DFT results

Ca3CoMnO6 in #167, neutral V_O center, 44-atom cell | HISS | calculated widest band gap in the vicinity of the Fermi level 2.064 eV | calculated gap between the highest occupied and lowest unoccupied levels 2.064 eV | net spin magnetic moment per cell 24 μ_B | largest local magnetic moment (spin contribution) 3.274 μ_B [measured: Ca3CoMnO6 (R-3c): band gap = 1.73 eV (film, UV-visible absorption)]
GeSi3 in #115, P_Ge center (site 1 of 2), 1 in 12 | hybrid DFT (HSE06) | calculated widest band gap in the vicinity of the Fermi level 0.840 eV | calculated gap between the highest occupied and lowest unoccupied levels 0.000 eV
Ba2SiSSe3 in #11, P_Se center (site 1 of 2), 16.7% P | HSE03 | calculated widest band gap in the vicinity of the Fermi level 1.822 eV | calculated gap between the highest occupied and lowest unoccupied levels 0.775 eV | net spin magnetic moment per cell 1 μ_B | largest local magnetic moment (spin contribution) 0.402 μ_B
Ra2YOsO6 in #139, neutral Y_Os center, 40-atom cell | GAM (remark: not the ground state) | calculated widest band gap in the vicinity of the Fermi level 0.213 eV | calculated gap between the highest occupied and lowest unoccupied levels 0.000 eV
In3GaP4 in #6, Fe_Ga center, 1 in 4 | DD-r2SCANH | calculated widest band gap in the vicinity of the Fermi level 1.059 eV | calculated gap between the highest occupied and lowest unoccupied levels 1.059 eV | net spin magnetic moment per cell 5 μ_B | largest local magnetic moment (spin contribution) 3.741 μ_B [measured: In0.75Ga0.25P (P63mc): band gap = 1.6 eV (nanostructure, 10 K, photoluminescence assigned to band-to-band emission)]
beta-Al2TiO5 in #63, Ru_Ti center, 25% Ru | hybrid DFT (HSE06) | calculated widest band gap in the vicinity of the Fermi level 2.096 eV | calculated gap between the highest occupied and lowest unoccupied levels 2.096 eV | net spin magnetic moment per cell 2 μ_B
Zn7S5Te2 in #8, neutral V_Zn center (site 3 of 7), 28-atom cell | hybrid DFT (HSE06) (remark: doubtful: the moment doesn't fit the electron count, so bands are partly filled on this k-mesh) | calculated widest band gap in the vicinity of the Fermi level 2.021 eV | calculated gap between the highest occupied and lowest unoccupied levels 0.000 eV | net spin magnetic moment per cell 1 μ_B | largest local magnetic moment (spin contribution) 0.433 μ_B
TlIn5S6 in #11, Ga_Tl center, 1 in 4 | DFT (PBEsol) | calculated widest band gap in the vicinity of the Fermi level 0.827 eV | calculated gap between the highest occupied and lowest unoccupied levels 0.827 eV
Cs2ZnPo2 in C2/c, Ba substituting for Cs, 1 in 12 | r2SCANh | calculated widest band gap in the vicinity of the Fermi level 1.701 eV | calculated gap between the highest occupied and lowest unoccupied levels 0.000 eV
KIBr6 in P-1, neutral Br vacancy (next to 1 I), 24-atom cell | hybrid DFT (HSE06) | calculated widest band gap in the vicinity of the Fermi level 1.722 eV | calculated gap between the highest occupied and lowest unoccupied levels 1.722 eV | net spin magnetic moment per cell 1 μ_B | largest local magnetic moment (spin contribution) 0.473 μ_B
InGa2P3 in #3 | PBEsol+D3(BJ) | calculated widest band gap in the vicinity of the Fermi level 1.108 eV | calculated gap between the highest occupied and lowest unoccupied levels 1.108 eV
MgSnFeF6 in #5 | HSE03 (remark: doubtful) | calculated widest band gap in the vicinity of the Fermi level 3.441 eV
β-CaB2H8 in #84, Sr_Ca center, 1 in 4 | DFT (r2SCAN) | calculated widest band gap in the vicinity of the Fermi level 5.799 eV | calculated gap between the highest occupied and lowest unoccupied levels 5.799 eV
LiVN2 in #122 | SCAN+rVV10 | calculated widest band gap in the vicinity of the Fermi level 1.619 eV | calculated gap between the highest occupied and lowest unoccupied levels 1.619 eV
CdHg3Zn4S8 in #156, neutral V_Zn center (site 4 of 4), 48-atom cell | DFT (PBEsol) (remark: doubtful: the moment doesn't fit the electron count, so bands are partly filled on this k-mesh) | calculated widest band gap in the vicinity of the Fermi level 0.355 eV | calculated gap between the highest occupied and lowest unoccupied levels 0.000 eV
SnGe6Si in #82, Pb_Ge center (site 2 of 3), 1 in 24 | evGW0@r2SCAN | calculated widest band gap in the vicinity of the Fermi level 0.588 eV | calculated gap between the highest occupied and lowest unoccupied levels 0.588 eV
trigonal LiNbO3, neutral F_i center, 40-atom cell | evGW@r2SCAN (remark: doubtful) | calculated widest band gap in the vicinity of the Fermi level 3.392 eV [measured: undoped LiNbO3 (R3c): band gap = 4.19 eV (ultraviolet reflectivity)]
BeP2 in #15 | r2SCAN+rVV10+SOC | calculated widest band gap in the vicinity of the Fermi level 1.012 eV | calculated gap between the highest occupied and lowest unoccupied levels 1.012 eV
TiO2(B) in C2/m, Pd substituting for Ti (5-fold site), 1 in 12 | DFT (PBEsol) | calculated widest band gap in the vicinity of the Fermi level 1.877 eV | calculated gap between the highest occupied and lowest unoccupied levels 1.877 eV [measured: TiO2 (TiO2 (B), C2/m): band gap = 3.0 eV (n-type)]
stannite Cu2CdGeSe4, Ru_Cu center, 10% Ru | r2SCAN0 | calculated widest band gap in the vicinity of the Fermi level 1.404 eV | calculated gap between the highest occupied and lowest unoccupied levels 1.404 eV | net spin magnetic moment per cell 2.998 μ_B | largest local magnetic moment (spin contribution) 2.221 μ_B [measured: undoped Cu2CdGeSe4 (α, stannite type, I-42m): band gap = 1.29 eV]
FrPbF3 in #161 | hybrid DFT (HSE06) | calculated widest band gap in the vicinity of the Fermi level 4.446 eV | calculated gap between the highest occupied and lowest unoccupied levels 4.446 eV
SrPbSe2 in #123 | mBJ | calculated widest band gap in the vicinity of the Fermi level 1.403 eV | calculated gap between the highest occupied and lowest unoccupied levels 1.403 eV
Y2C3N6 in #12 | HISS | calculated widest band gap in the vicinity of the Fermi level 4.147 eV | calculated gap between the highest occupied and lowest unoccupied levels 4.147 eV
Ga4Al3N7 in #8 | DD-PBE0 | calculated widest band gap in the vicinity of the Fermi level 4.334 eV | calculated gap between the highest occupied and lowest unoccupied levels 4.334 eV
MgZnO2 in #21, neutral V_O center (site 1 of 2), 24-atom cell | hybrid DFT (HSE06) | calculated widest band gap in the vicinity of the Fermi level 2.671 eV | calculated gap between the highest occupied and lowest unoccupied levels 2.671 eV [measured: Mg0.5Zn0.5O (alloy): band gap = 4.5 eV (film, metastable solid solution)]
cubic perovskite SrSiO3, Nb_Si center, 1 in 8 | DFT (PBEsol) | calculated widest band gap in the vicinity of the Fermi level 2.986 eV | calculated gap between the highest occupied and lowest unoccupied levels 0.000 eV
Na2ZrGe2O7 in #2, N_O center (site 4 of 7), 1 in 14 | hybrid DFT (HSE06) | calculated widest band gap in the vicinity of the Fermi level 2.933 eV | calculated gap between the highest occupied and lowest unoccupied levels 2.933 eV | net spin magnetic moment per cell 1 μ_B | largest local magnetic moment (spin contribution) 0.658 μ_B
LiN3 in #12, Na_Li center, 1 in 12 | DFT (PBEsol) | calculated widest band gap in the vicinity of the Fermi level 3.689 eV | calculated gap between the highest occupied and lowest unoccupied levels 3.689 eV
Ca3MgO4 in #47, Zn_Mg center, 1 in 4 | DFT (PBEsol) | calculated widest band gap in the vicinity of the Fermi level 3.550 eV | calculated gap between the highest occupied and lowest unoccupied levels 3.550 eV
Hf2Sn3S10 in #164 | rVV10 | calculated widest band gap in the vicinity of the Fermi level 0.919 eV | calculated gap between the highest occupied and lowest unoccupied levels 0.919 eV
SiS2 in #14, Cr_Si center, 1 in 12 | r2SCAN+D3(BJ) | calculated widest band gap in the vicinity of the Fermi level 1.063 eV | calculated gap between the highest occupied and lowest unoccupied levels 1.063 eV
In4Al3P2As5 in P1, neutral P-on-As antisite (site 4 of 5), 28-atom cell | hybrid DFT (HSE06) | calculated widest band gap in the vicinity of the Fermi level 1.531 eV | calculated gap between the highest occupied and lowest unoccupied levels 1.531 eV